Computed values

Crystal & Symmetry & System & Theory & Result & measured \\
\hline
δ-NbNi₃ & - & +1.6% (010) biaxial strain & DFT (r2SCAN) & volume 12.3 Å³/atom & unstrained NbNi3 (Pmmn): volume = 12.32 Å³/atom (diffraction) \\
Al₇N₃Sb₄ & R3 & - & DFT (PBEsol) & formation energy -0.37 eV/atom & - \\
ordered Hf₀.₅Ti₀.₅Al & P4/mmm & - & DFT (PBEsol) & resistivity times mean free path, ρλ (mean over directions) 9.023 10⁻¹⁶ Ω m²; resistivity times mean free path, ρλ (in the basal plane) 8.412 10⁻¹⁶ Ω m²; resistivity times mean free path, ρλ (along c) 10.56 10⁻¹⁶ Ω m²; Poisson's ratio (Hill average) 0.258; longitudinal speed of sound in a polycrystal 5.532 km/s; transverse speed of sound in a polycrystal 3.159 km/s & - \\
Ti₃S₂Se₄ & P-3m1 & - & rVV10 & lowest optical phonon at the zone centre (negative if imaginary) 25.08 cm⁻¹ & - \\